DFT results

formula	symmetry	case	method	result	experiment
Cu6IrNi	P4/mmm, no. 123	-1% biaxial strain in the (001) plane	r2SCAN meta-GGA	lattice parameter along the a axis 5.108 Å; unit cell dimension c 3.601 Å; D_calc 11.17 g/cm³; mean nearest-neighbour distance 2.516 Å; shortest Ni–neighbor distance in the first coordination shell 2.518 Å; maximum first-shell bond length around nickel 2.554 Å	-
Ni2PdPtFe4	Cmmm, no. 65	at 5 GPa	r2SCAN+rVV10	volume 12.1 Å3/atom	-
C2H7N3S2	P-1, no. 2	at 2 GPa	HSE06+D3(BJ)	volume 8.9 Å3/atom	-
Ti2Fe2Co2AlGa	P-4m2	-	MACE-MPA-0 (machine-learned potential)	volume 12.3 Å3/atom	-
Sr2IrPt3In4	P-4m2	-	HSE06 hybrid DFT	C33 128.5 GPa; C44 19.59 GPa; Voigt-Reuss-Hill Poisson ratio ν_VRH 0.390; longitudinal sound velocity v_l (polycrystalline) 3.425 km/s; polycrystalline transverse sound velocity 1.457 km/s; elastic Debye temperature θ_D 172.4 K	-
Ni2CaBaSi2	P4mm, no. 99	-	DFT-LDA	density of states N(E) averaged over approximately E_F ± 0.2 eV 0.671 states/eV per atom	-
karelianite (V2O3)	-	+0.5% biaxial strain in the (11-20) plane	HSE06 hybrid DFT	maximum local spin moment 1.897 μ_B	unstrained V2O3 (R-3c): ordered moment = 1.2 μB (for V)
Zn4Sr2Ba	Immm, no. 71	-	PET-OMat-S (machine-learned potential)	formation energy per atom -0.21 eV per atom	-
ZrAu5Ag2	I4/mmm	-	MACE-MPA-0 (machine-learned potential)	volume 18.5 Å3/atom	-
InY2C	P6_3/mmc, no. 194	-	r2SCAN+SOC	formation energy per atom -0.58 eV per atom	-
AuLi2Sb	F-43m, no. 216	-	DFT (PBEsol)	volume 17.2 Å3/atom	volume = 16.71 Å³/atom (diffraction)
AlCu2Au	F-43m, no. 216	-	PET-OMAD-S (machine-learned potential)	lowest zone-center optical phonon frequency (negative if imaginary) 115.0 cm-1	-